First-principles data

NaSrPO4 [Pnma] | r²SCAN+rVV10 | average volume per atom: 14.2 Å3/atom
Be2Li3I7 [Cmce] | r²SCAN+rVV10 | average volume per atom: 30.3 Å3/atom
bismuth selenochloride (BiSeCl) [Pnma] | r²SCAN+rVV10 | average volume per atom: 26.6 Å3/atom
Au3Rb3Sb2 [R-3m] | r²SCAN+rVV10 | average volume per atom: 32.2 Å3/atom [experiment: volume = 32.49 Å³/atom (diffraction)]
Zn4CsSb3 [P-43m] | r²SCAN | average volume per atom: 32.4 Å3/atom
CdPtSr [Pnma] | r²SCAN | average volume per atom: 24.3 Å3/atom [experiment: volume = 24.41 Å³/atom (298 K, diffraction)]
Zr7B10N2 [P-3m1] | r²SCAN | average volume per atom: 10.8 Å3/atom
LuOBr [P4/nmm] | optB86b-vdW | average volume per atom: 19.6 Å3/atom [experiment: volume = 19.73 Å³/atom (293 K, diffraction)]